Na2CaCl4 [C2/m]; DFT-PBEsol; static dielectric constant 6.0
NaBaSF [P4/nmm]; DFT (LDA); static dielectric constant 10.5
Sn2SeS3 [R-3m], -2.4% biaxial strain in the (0001) plane; DFT-PBEsol (remark: doubtful); static dielectric constant 14.6
ilmenite CdSnO3 [R-3], -1.5% uniaxial strain along [11-20]; DFT-PBEsol (remark: doubtful); static dielectric constant 12.7
TaLuO4 [No. 36], at the lattice parameters of LaTaO4; DFT-PBEsol; static dielectric constant 34.4 [observed: unstrained TaLuO4 (M'-type fergusonite, P2/a, P2/c): static permittivity = 16.2 (ceramic, 300 K, infrared reflectivity fit)]
monoclinic BiBa2SbO6, +2% uniaxial deformation along [100]; DFT-PBEsol; static dielectric constant 32.7
Cu2MgSiTe3Se [No. 8]; DFT-PBEsol (remark: doubtful); static dielectric constant 12.5
Ca4AsTe2Cl [No. 139]; DFT-PBEsol; static dielectric constant 19.1
BSiPN4 [No. 146]; DFT-PBEsol; static dielectric constant 6.7
RbMgCl3 [Pm-3m], +1% biaxial strain in the (110) plane, other dimensions held; r2SCAN+D4; static dielectric constant 8.8
YLaO2H2 [No. 115], 2:2 superlattice; DFT (LDA); static dielectric constant 16.2
RbMg4Sb3 [P4/mmm]; DFT-PBEsol (remark: doubtful); static dielectric constant 16.4
ZnTe; DFT-PBEsol (remark: doubtful); static dielectric constant 11.5 [observed: static permittivity = 9.7]
TaNbCo2Si2 [P-4m2], +1.5% biaxial strain in the (001) plane; DFT-r2SCAN; static dielectric constant 30.3
Au3Rb2CsP2 [No. 166]; DFT-PBEsol (remark: doubtful); static dielectric constant 13.2
ScIn2AlN4 [I-4]; DFT-PBEsol; static dielectric constant 11.6
Zn3MgCl8 [No. 5]; DFT-r2SCAN; static dielectric constant 4.7
Ga2AlRb3O6 [No. 12]; DFT-r2SCAN; static dielectric constant 12.3
V2CaO6 [No. 12], -4.5% equibiaxial strain in (001); DFT-r2SCAN; static dielectric constant 9.7 [observed: unstrained V2CaO6 (C2/m): static permittivity = 10.2 (powder, microwave dielectric measurement)]
Zn4SSe2Te [Pmm2]; r2SCAN+D3(BJ)-ATM; static dielectric constant 9.6
LiNaCs2TeSe [No. 24]; DFT-r2SCAN; static dielectric constant 10.4
AgNaGe2H6 [No. 6]; DFT-PBEsol; static dielectric constant 9.2
BiCa3Ba3Sb2H3 [No. 155]; DFT-PBEsol (remark: doubtful); static dielectric constant 19.7
Cu2ZnSiS4 [Pc], +1% uniaxial strain along [100]; DFT-r2SCAN; static dielectric constant 8.8
GaAlSrS4 [No. 23]; DFT-PBEsol; static dielectric constant 9.8
ZrO2 [No. 137]; DFT-PBEsol; static dielectric constant 51.3 [observed: static permittivity = 26 (tetragonal, ceramic, 298 K, at 100 kHz)]
RhAl3S6 [R-3], +1.6% uniaxial strain along [0001], other dimensions held; DFT-r2SCAN; static dielectric constant 15.8
VZn2AcN4 [No. 121], +1% uniaxial deformation along [001]; DFT-r2SCAN; static dielectric constant 21.5
davemaoite (CaSiO3) [No. 221], biaxially strained by +4.5% in the (110) plane, cell otherwise fixed; DFT (LDA); static dielectric constant 43.3 [observed: unstrained CaSiO3 (wollastonite, P-1): static permittivity = 6 (at 10 kHz)]
NaAsS2 [No. 166]; DFT-PBEsol (remark: doubtful); static dielectric constant 123.1
monoclinic Cu2SiS3, +1.2% uniaxial deformation along [001]; DFT-r2SCAN; static dielectric constant 9.9
Sr4As2ClBr [No. 10], biaxially strained by +2% in the (100) plane, cell otherwise fixed; DFT-PBEsol (remark: doubtful); static dielectric constant 17.4